How well do first-principles methods describe UB4 (P4/mbm)?

Formation energy. Calculations give -0.5 eV/atom with PET-OMat (a learned potential that was trained on PBE), at its own relaxed structure and not DFT's, -0.519 eV/atom with RPBE, -0.522 eV/atom with MACE-MPA-0 (a learned potential that was trained on PBE), at its own relaxed structure and not DFT's, -0.516 eV/atom with revPBE, -0.564 eV/atom with DFT (r2SCAN), -0.503 eV/atom with AM05, -0.681 eV/atom with PBE0, -0.473 eV/atom with DFT (LDA), -0.512 eV/atom with DFT (PBE), -0.498 eV/atom with DFT (PBEsol), -0.784 eV/atom with r²SCAN0, -0.556 eV/atom with r²SCAN+D3, -0.406 eV/atom with MS2 and -0.661 eV/atom with hybrid DFT (HSE06). Experiment gives -58.7 kcal/mol, or -0.509 eV/atom (formation enthalpy, 298 K).

Lattice constant c. Calculations give 4.006 Å with DFT (r2SCAN), 3.894 Å with DFT (LDA), 3.982 Å with BEEF-vdW, 4.03 Å with r²SCAN0, 3.963 Å with r²SCAN-L, 4.005 Å with hybrid DFT (HSE06), 3.951 Å with SCAN, 3.994 Å with r²SCAN+D4, 3.913 Å with DFT (PBEsol), 4.004 Å with PBE0, 3.972 Å with HSEsol, 3.916 Å with PBE+D3, 3.946 Å with DFT (PBE) and 3.986 Å with rVV10. In the lab it is 3.978 Å (ThB4 type, X-ray diffraction), 3.979 Å (UB4 type, X-ray diffraction), 3.98 Å (D1e) and 3.983 Å (D1_e (ThB4 type)).

Shear modulus. Calculations give 189 GPa with DFT (r2SCAN). In the lab it is 191.6 GPa (polycrystal, resonant ultrasound).